crystal & symmetry & system & lab value & functional & remark & result \\
\hline
rhombohedral HgCdSSe & #160 & +2.4% uniaxial strain along [0001] & - & Stillinger-Weber (force field) & - & frequency of the lowest Γ-point optical mode (negative values denote imaginary frequencies) 64.28 1/cm \\
monoclinic Al₇GaN₈ & #6 & - & - & LDA & - & theoretical band-gap energy 3.92 eV \\
hexagonal ZnS & #194 & - & ZnS (phase not stated): formation enthalpy -205.6 kJ/mol, or -1.065 eV/atom (298 K) & r²SCAN & doubtful: it includes the strain energy of another functional's geometry & formation energy per atom -0.64 eV/atom \\
beta-AuTi₃ & - & +1.6% biaxial strain in the (001) plane, other dimensions held & - & GGA-PBEsol & without LO-TO splitting & highest Γ-point phonon frequency 309 1/cm \\
trigonal Ga₈Se₅S₃ & #156 & - & - & PBE+D3(BJ) & - & atomic volume 23.3 Å^3/atom \\
tetragonal Pb₅Zn₃O₈ & #99 & - & - & LDA & - & atomic volume 17.1 Å^3/atom \\
rhombohedral Sb₂Se₂Te & #160 & -1.5% biaxial strain in the (0001) plane & unstrained Sb2Se2Te (R3m): a = 4.112, c = 29.495 Å (diffraction) & PBE+D3(BJ) & - & lattice constant a 4.045 Å; unit cell dimension c 29.06 Å; mass density 6.399 g/cm3; mean nearest-neighbour distance 2.895 Å; shortest Sb–neighbor distance in the first coordination shell 2.808 Å; longest Sb–X distance (X = first-shell neighbor) 2.994 Å \\
tetragonal W₂Mo & #139 & - & - & GGA-PBEsol & - & mass density 16.49 g/cm3; mean nearest-neighbour distance 2.724 Å; lattice constant a 3.145 Å; unit cell dimension c 9.439 Å; Mo-site bond length averaged over the 8 nearest neighbours 2.724 Å \\
hexagonal Pt₂Mn₃Mo₃ & #187 & +2.4% uniaxial strain along [1-100], other dimensions held & - & GGA-PBEsol & - & mean nearest-neighbour distance 2.570 Å; shortest Mo–neighbor distance in the first coordination shell 2.568 Å; longest Mo–X distance (X = first-shell neighbor) 2.938 Å \\
InB2N2P & P3m1 & - & - & GGA-PBE & doubtful: the cell is unstable against strain in DFT & elastic stiffness constant C11 -33.16 GPa; elastic stiffness constant C12 387.2 GPa; elastic stiffness constant C13 88.99 GPa; elastic stiffness constant C33 430.3 GPa; elastic stiffness constant C44 70.55 GPa \\
orthorhombic HfSiO₄ & #46 & - & HfSiO4 (hafnon, zircon type, I41/amd): density 7 g/cm³ & r²SCAN & - & mass density 3.012 g/cm3; mean nearest-neighbour distance 1.715 Å; lattice constant a 5.539 Å; lattice constant b 10.03 Å; unit cell dimension c 10.74 Å; Hf-site bond length averaged over the 4 nearest neighbours 1.922 Å \\
w-BN & - & -1.5% biaxial strain in the (0001) plane & unstrained BN (w-BN, P63mc): a = 2.55, c = 4.213 Å (298 K, X-ray structural analysis); unstrained BN (wurtzite, P63mc): density 3.48 g/cm³ (300 K) & GGA-PBEsol & - & lattice constant a 2.504 Å; unit cell dimension c 4.212 Å; mass density 3.604 g/cm3; mean nearest-neighbour distance 1.540 Å; shortest N–neighbor distance in the first coordination shell 1.540 Å; longest N–X distance (X = first-shell neighbor) 1.574 Å \\
tetragonal TaScPb₂O₆ & #123 & - & - & GGA-PBEsol & - & theoretical lowest direct band-gap energy E_dir 1.971 eV \\
rhombohedral VTiC₂ & #166 & - & - & r²SCAN+rVV10 & - & electronic DOS in a window of about ±0.2 eV centered on the Fermi energy 0.392 states/eV per atom \\
tetragonal MoCSi & #107 & - & - & WC & doubtful: it includes the strain energy of another functional's geometry & formation energy per atom 0.34 eV/atom \\
1T-HfS₂ & #164 & - & band gap 2.06 eV (20 K, transmittance and thermoreflectance) & GW (G0W0@LDA) & - & theoretical band-gap energy 1.81 eV \\
trigonal Pb₃Si₃C₄Ge₂ & #156 & at 20 GPa & - & r²SCAN & - & theoretical band-gap energy 0.00 eV \\
tetragonal Pb₂CaSrS₆ & #121 & - & - & GGA-PBEsol & - & formation energy per atom -0.84 eV/atom \\
orthorhombic Zr₅CaBa₄O₁₅ & #65 & - & - & r²SCAN & - & atomic volume 14.7 Å^3/atom \\
rhombohedral Sn₂CdMgO₆ & #146 & -2% biaxial strain in the (0001) plane & - & HSE06@PBE & - & theoretical band-gap energy 3.52 eV \\
rhombohedral W₂ZnMgO₆ & #146 & - & - & BLYP & - & formation energy per atom -2.03 eV/atom \\
monoclinic VTaO₅ & #6 & on the lattice of TaNbO5 & - & GGA-PBEsol & - & theoretical lowest direct band-gap energy E_dir 0.997 eV \\
rhombohedral Zn₃Mg₅O₈ & #160 & -2.25% biaxial strain in the (0001) plane & - & r²SCANh+D4 & - & theoretical lowest direct band-gap energy E_dir 4.150 eV \\
Ag3Cd & P63/mmc & +0.75% uniaxial strain along [0001] & - & GGA-PBE & - & electronic DOS in a window of about ±0.2 eV centered on the Fermi energy 0.228 states/eV per atom; ΔE vs. the undeformed cell 0.462 meV per atom; uniaxial stress (tension positive) 1.208 GPa \\
hcp Ti & - & - & band gap 0 eV (a metal, no gap) & PW91 & - & theoretical band-gap energy 0.00 eV \\
PtSe₂ & - & two-dimensional structure, -1% biaxial strain in its plane & - & RPBE & - & ΔE vs. the undeformed cell 2.465 meV per atom; mean in-plane 2D stress (positive = tensile) -0.922 N/m \\
monoclinic Al₃B₄N₇ & #8 & at 8 GPa & - & rVV10 & doubtful: the cell isn't fully relaxed & theoretical band-gap energy 2.45 eV \\
cubic NiFe₂ & #227 & - & - & r²SCAN & - & electronic DOS in a window of about ±0.2 eV centered on the Fermi energy 0.668 states/eV per atom; spin polarization near EF -27.20 %; max. atomic spin moment ms 2.668 μB \\
sinoite (Si₂N₂O) & - & -2.4% biaxial strain in the (001) plane & - & HSE06@PBE & - & theoretical lowest direct band-gap energy E_dir 6.911 eV \\
tetragonal VTiO₄ & #119 & started as F222 & - & SevenNet-0 (machine-learned potential) & - & atomic volume 11.6 Å^3/atom \\
cubic WTi & #221 & - & - & r²SCAN & - & electronic DOS in a window of about ±0.2 eV centered on the Fermi energy 1.606 states/eV per atom; average electron speed at the Fermi level 4.608 10⁵ m/s; energy per atom referenced to the R3 structure 61.66 meV per atom \\
tetragonal SnGeO₄ & #119 & - & - & GGA-PBE & - & elastic stiffness constant C33 221.2 GPa; elastic stiffness constant C44 58.15 GPa; ν_VRH 0.321; polycrystalline longitudinal sound velocity 6.475 km s⁻¹; polycrystalline transverse sound velocity 3.325 km s⁻¹; Debye temperature (elastic) 477.8 K \\